crystal; space group; system; functional; result; experiment
geversite (PtSb₂); -; element: Sb; r²SCAN+rVV10, harmonic; "r2SCAN-calculated lowest optical vibrational frequency at Γ (minus sign for imaginary modes) 80 cm-1; r2SCAN maximum zone-center phonon frequency without the nonanalytic correction 203 cm-1; DFT (r2SCAN) frequency of the lowest-lying period-doubling lattice mode (imaginary taken as negative) 56 cm-1; frequency of the most unstable phonon mode from r2SCAN (negative, or 0 if all modes are stable) 0 cm-1; maximum phonon energy ħω_max (r²SCAN) 210 cm-1; mode-averaged phonon frequency ω_avg from the r2SCAN meta-GGA 144 cm-1"; highest zone-centre phonon 202 cm⁻¹ (single crystal, 295 K, far-infrared reflectivity)
La₄As₃; #220; -; isotropic Eliashberg theory in r²SCAN; r2SCAN superconducting transition temperature from isotropic Eliashberg theory 5.4 K; superconducting temperature 0.65 K (anti-Th3P4 type)
Al₆Ga₆PdNd₄; #229; -; DFT (r2SCAN); formation energy per atom -0.61 eV per atom; -
Mo₂Ge; #140; -; DFT (r2SCAN); net magnetic moment μ 0.00 μB per atom; -